Compound	Symmetry	System	Method	Remark	Result	experimental value
InSc3N4	Pmm2	-	DFT-PBE	-	calculated VBM–CBM gap 1.38 eV	-
tetragonal PZT 50/50	P4mm	-	GW (G0W0 from PBE)	-	calculated minimum direct energy gap 3.272 eV	-
Ni8GeSi3	Pm	-	DFT-PBE	-	volume per atom 11.3 Å^3/atom	-
fcc copper	-	-	DFT-r2SCAN	-	elastic stiffness coefficient c44 91.56 GPa; Poisson's ratio (Voigt–Reuss–Hill average) 0.342; polycrystalline longitudinal sound velocity 5.084 km/s; transverse wave speed cT in a polycrystalline solid 2.494 km/s; elastic Debye temperature θD 369.6 K	C44 75.6 GPa (fcc, single crystal, 298 K), Poisson's ratio 0.36 (commercially pure), longitudinal speed of sound 4.7 km/s (polycrystal, 293 K), transverse speed of sound 2.26 km/s (polycrystal, 293 K), Debye temperature 315 K (fcc, mean value)
Sb	P63/mmc	-	DFT-PBEsol	-	electronic density of states near the Fermi level (within about 0.2 eV) 0.663 states/eV per atom; mean Fermi speed 11.27 10⁵ m/s	-
trigonal YGe2SbTe5	P3m1	(0001) biaxial strain, ε = +0.75%	DFT (LDA)	-	calculated minimum direct energy gap 0.541 eV	-
LiTiCo6C2	P4/mmm	-	DFT-PBEsol	-	electronic density of states near the Fermi level (within about 0.2 eV) 0.639 states/eV per atom; spin polarization P close to the Fermi level -45.98 %; maximum site-projected spin moment 0.521 μ_B; polycrystalline shear modulus in the Voigt-Reuss-Hill approximation 108.0 GPa; modulus of elasticity (Hill average) 279.3 GPa; elastic stiffness coefficient c11 466.1 GPa	-
tetragonal InLi2Sb	P4/mmm	(001) biaxial strain, ε = +0.8%	PBE+D3(BJ)	doubtful: the k-mesh, or the interpolation on it, may be too coarse	total energy per atom referenced to zero strain 0.643 meV per atom; half-trace of the in-plane stress tensor (compression negative) 0.659 GPa	-
trigonal AlGaInP3	P3m1	-	PET-OMAD-S (machine-learned potential)	-	softest optical mode frequency at q = 0 (negative if unstable) 53.79 1/cm	-
hexagonal gallium phosphide	P63/mmc	-	GFN1-xTB (tight binding)	doubtful: it relaxed to a cell whose proportions differ from the given one's by over 8%	volume per atom 30.7 Å^3/atom	GaP (F-43m): volume 20.24 Å³/atom (diffraction)
orthorhombic CoIr3	Cmmm	(001) biaxial strain, ε∥ = +2.25%, ε⊥ = 0	DFT-PBEsol	-	electronic density of states near the Fermi level (within about 0.4 eV) 1.258 states/eV per atom; maximum site-projected spin moment 1.529 μ_B; total energy per atom referenced to zero strain 31.51 meV per atom; half-trace of the in-plane stress tensor (compression negative) 15.91 GPa	-
L12 AlPt3	-	(001) biaxial strain, ε∥ = +1.6%, ε⊥ = 0	DFT-PBEsol	-	electronic density of states near the Fermi level (within about 0.2 eV) 0.707 states/eV per atom; mean Fermi speed 3.751 10⁵ m/s; total energy per atom referenced to zero strain 11.94 meV per atom; half-trace of the in-plane stress tensor (compression negative) 8.033 GPa	-